At the PBEsol level, InGaNAs in Pm shows a lowest ω_opt(Γ) (< 0 if imaginary) of 38.24 cm^-1. According to HSE06, monoclinic ordered GeS0.5Se1.5 in C2 has a calculated smallest direct gap of 3.013 eV. At the LAK level, tetragonal ordered Mg0.5Cd0.5Te in P-4m2 shows an atomic volume of 36.1 A^3/atom. According to SevenNet-0 (machine-learned potential), tetragonal VHfN2 in I4_1/amd (remark: not the ground state) has a formation energy of -1.37 eV per atom. At the HSE06 level, stannite CdAg2GeSe4 shows a calculated Eg of 0.86 eV. According to PBEsol, hexagonal Sn2CuTi6 in P-62m has a compression modulus of 125 GPa. At the r²SCAN level, orthorhombic Zn4MgS3Te2 in Imm2 (at the lattice parameters of CdZn4S3Te2) shows a calculated smallest direct gap of 1.579 eV. At the TASK level, orthorhombic ordered SrS0.25Se0.75 in Cmmm (remark: doubtful) shows an electron effective mass of 0.41 m₀. According to LDA, cubic InAuYLi in F-43m has a lowest ω_opt(Γ) (< 0 if imaginary) of 122.1 cm^-1. At the PBEsol level, tetragonal Mg2BaAs2 in I4/mmm (at the lattice parameters of BaMg2P2) shows a calculated smallest direct gap of 0.628 eV. According to HISS+SOC, monoclinic Y2S3 in C2/c (at the lattice parameters of Sc2S3) has a calculated Eg of 2.21 eV. Experimentally, unstrained Y2S3 (monoclinic, P21/m) has a band gap of 2.58 eV. At the PBEsol level, rhombohedral In2CdSiO6 in R3 (+0.75% equibiaxial strain in (0001)) shows a strain energy per atom of 1.523 meV per atom and a mean in-plane stress σ∥ (positive = tensile) of 2.830 GPa. According to PET-OMat-S (machine-learned potential), Hf3TaNb2Au2 in I4mm has an atomic volume of 19.3 A^3/atom. At the PBEsol level, monoclinic MgBaB2O5 in C2 (remark: without LO-TO splitting) shows a highest phonon wavenumber at q = 0 (without LO–TO splitting) of 1357 cm^-1. According to PBEsol+SOC, monoclinic Mn2PbI6 in C2/m has a total magnetic moment per atom of 1.11 μ_B/atom. According to PBEsol, cubic Li6PO5Br in F-43m has a lowest ω_opt(Γ) (< 0 if imaginary) of 88.65 cm^-1. At the LDA level, Fe2AlSi in P4/mmm (-1.2% biaxial strain in the (100) plane) shows a calculated Eg of 0.00 eV. At the r²SCAN level, rhombohedral In2Sc2Y3N7 in R-3m shows a directionally averaged hole effective mass (harmonic mean) of 0.438 m₀. According to PBEsol, Pt2Rh3Au4 in Fmm2 has an atomic volume of 15.4 A^3/atom. At the mBEEF level, tetragonal RhMoZrHf in P4mm shows a formation energy of -0.54 eV per atom. According to AM05, trigonal Al2Au2MgBa in P-3m1 has a formation energy of -0.56 eV per atom. At the HSE06 level, CdIr2Sn2 in P-3m1 shows a calculated Eg of 0.00 eV. At the PBEsol level, orthorhombic PtPdEuCaGe6 in Amm2 shows a ρ of 7.884 g/cm^3, a nearest-neighbor distance averaged over all atoms of 2.608 angstrom, a lattice parameter a of 6.242 angstrom, a cell length b of 6.268 angstrom, a lattice parameter c of 10.01 angstrom and a Eu–neighbour distance averaged over the 17 closest atoms of 3.361 angstrom. According to HSE06, tetragonal Mo4CrNb3 in P4/mmm has a calculated Eg of 0.00 eV. According to AM05, orthorhombic ordered In0.25Ga0.75N in Pmm2 (remark: doubtful: the k-mesh, or the interpolation on it, may be too coarse) has a mean clamped-ion dielectric constant of 7.098. At the PBE0-1/3 level, InGaS3 in Cmc21 (-3% uniaxial strain along [100], other dimensions held) shows a calculated smallest direct gap of 4.330 eV. As measured, unstrained InGaS3 (P61) has a band gap of 2.73 eV (imaging spectroscopic ellipsometry). According to DD-RSH-CAM, trigonal ordered Sc0.5In0.5N in P3m1 (at 8 GPa) has a calculated smallest direct gap of 2.816 eV. According to PBEsol, tetragonal Zn2ZrMg in P4/mmm (remark: without LO-TO splitting) has a highest phonon wavenumber at q = 0 (without LO–TO splitting) of 242 cm^-1. At the HSE06 level, C49 TiSi2 (under uniaxial strain of +4.5% in the [001] direction) shows a lowest ω_opt(Γ) (< 0 if imaginary) of 189.6 cm^-1. According to r²SCAN-L, trigonal RhHgTlI6 in P312 has an atomic volume of 40.2 A^3/atom. According to MACE-MPA-0 (machine-learned potential), orthorhombic IrCoHf2La in Cmcm has a compression modulus of 94 GPa. At the optB88-vdW level, Li2HgGeS2Te2 in C2 (remark: doubtful) shows a directionally averaged hole effective mass (harmonic mean) of 0.403 m₀.